Calculated properties

crystal; symmetry; system; functional; remark; result; experimental value
Mo3C; #71; -; PBEsol; -; E_form -0.03 eV/atom; -
Zr6PtZn; Pm-3; -; HSE06; -; average DOS within approximately ±0.2 eV of the Fermi level 0.815 states/eV per atom; -
Sc2AuZnSi2; #187; -; PBEsol; -; "density ρ 6.723 g/cm3; ⟨dNN⟩ 2.595 angstrom; a-axis lattice constant 4.206 angstrom; c lattice constant 6.584 angstrom; mean distance d_avg of the 12 nearest atoms from the Sc site 2.934 angstrom"; -
Ta5Co; #123; -; HSE06; -; average DOS within approximately ±0.4 eV of the Fermi level 0.751 states/eV per atom; -
NaAuS2; #47; -; LDA; -; E_form -0.49 eV/atom; -
ordered GeS0.4Te0.6; #8; -; HSE06; -; average electron effective mass 0.20 mₑ; -
TaNb2Hg6In3; #65; same cell size and shape as TaNb2Au6In3; r2SCAN+D3(BJ)+SOC; -; calculated band gap 0.00 eV; -
B2Al3N3P2; #160; -; PET-OMAD-S (machine-learned potential); -; E_form -0.57 eV/atom; -
zinc-blende ZnS; -; -1% strain applied along the [001] axis; r²SCAN; without LO-TO splitting; highest-frequency Γ mode without LO–TO splitting 275 cm^-1; unstrained ZnS (F-43m): highest zone-centre phonon = 277 cm⁻¹ (Raman scattering at room temperature)
bismuth tantalate; #88; -; PBEsol; without LO-TO splitting; highest-frequency Γ mode without LO–TO splitting 789 cm^-1; -
Nb4ZnAlC2; P-6m2; -; PBEsol; doubtful; "e-ph resistivity at 300 K (I ∥ ab) 33.02 μΩ cm; phonon-limited resistivity along the c axis at 300 K 112.7 μΩ cm; electron-phonon interaction constant lambda 0.752; electron mean free path at 300 K 5.072 nm"; -
lithium zinc arsenide; #186; -; PBEsol; doubtful: two programs disagree under PBEsol; average electron effective mass 0.09 mₑ; -
Ba2HfSe4; #139; -; r2SCAN+SOC; -; calculated band gap 0.81 eV; -
Ga3NP2; #44; -; PBEsol; -; E_form -0.35 eV/atom; -
Hf2CrN3; #71; +1.5% biaxial strain parallel to (001); PBEsol; -; "average DOS within approximately ±0.2 eV of the Fermi level 0.297 states/eV per atom; spin polarization near the Fermi level -25.90 %; highest spin magnetic moment among all atomic sites 2.200 μB; E_strain 7.090 meV atom⁻¹; half-trace of the in-plane stress tensor (compression negative) 7.074 GPa"; -
BaLaNi2P2; #164; -; r²SCAN; without LO-TO splitting; highest-frequency Γ mode without LO–TO splitting 296 cm^-1; -
Y2NBi; #129; +2% biaxial strain parallel to (110); optB86b-vdW; -; "average DOS within approximately ±0.2 eV of the Fermi level 0.095 states/eV per atom; E_strain 9.935 meV atom⁻¹; half-trace of the in-plane stress tensor (compression negative) 3.341 GPa"; -
In3GaAs4; Pmm2; -; HISS; -; calculated band gap 0.94 eV; In3GaAs4 (alloy, F-43m): band gap = 0.57 eV (13 K, photoluminescence)
In2Ga4NP4As; P1; +0.5% biaxial strain in the (100) plane; PBEsol; without LO-TO splitting; highest-frequency Γ mode without LO–TO splitting 531 cm^-1; -
CaYLiS3; #12; -; PBEsol; -; "wavenumber of the lowest-lying optical phonon at the Brillouin zone centre (negative if imaginary) 89.90 cm^-1; direction-averaged optical dielectric constant 6.084; directionally averaged long-wavelength refractive index 2.466"; -
LuIn2AuO6; #2; -; r2SCAN0+SOC; -; calculated band gap 4.38 eV; -
CaMg2SbAs; P3m1; -; r²SCAN; -; bulk elastic modulus 49 GPa; -
CdMgZnTe3; #9; -; PET-OMat-S (machine-learned potential); -; bulk elastic modulus 36 GPa; -
ordered BaMg0.5Cd0.5Zn2Au2; #12; -; vdW-DF3-opt1; -; average DOS within approximately ±0.4 eV of the Fermi level 0.448 states/eV per atom; -
Fr3Cs3H2F4; #12; -; OFR2; doubtful: it includes the strain energy of another functional's geometry; E_form -1.80 eV/atom; -
antifluorite lithium oxide; -; +1.6% biaxial strain parallel to (110); PBEsol; without LO-TO splitting; highest-frequency Γ mode without LO–TO splitting 529 cm^-1; unstrained Li2O (antifluorite, Fm-3m): highest zone-centre phonon = 520 cm⁻¹ (powder, Raman spectroscopy)
ScCu2GaO4; P-3m1; -; PBEsol; -; E_form -1.87 eV/atom; -
GaTaO4; Cmmm; +3% uniaxial strain along [010]; MS2; -; volume per atom 11.1 Å^3/atom; -
InTe; R3m; -4.5% biaxial strain in the (0001) plane, other dimensions held; HSE06+D3(BJ); -; "calculated minimum vertical band gap 1.764 eV; E_strain 37.65 meV atom⁻¹; half-trace of the in-plane stress tensor (compression negative) -4.413 GPa"; unstrained InTe (tetragonal TlSe-type, I4/mcm): band gap = 0.4 eV (77 K, scanning tunnelling spectroscopy)
Li2TlSbO4; #121; -; MACE-MPA-0 (machine-learned potential); -; E_form -1.60 eV/atom; -
Sr2ZrO4; Pbam; -; r2SCAN+rVV10; -; E_form -3.45 eV/atom; -
Mg2HgO3; #15; -; PBEsol; -; wavenumber of the lowest-lying optical phonon at the Brillouin zone centre (negative if imaginary) -63.78 cm^-1; -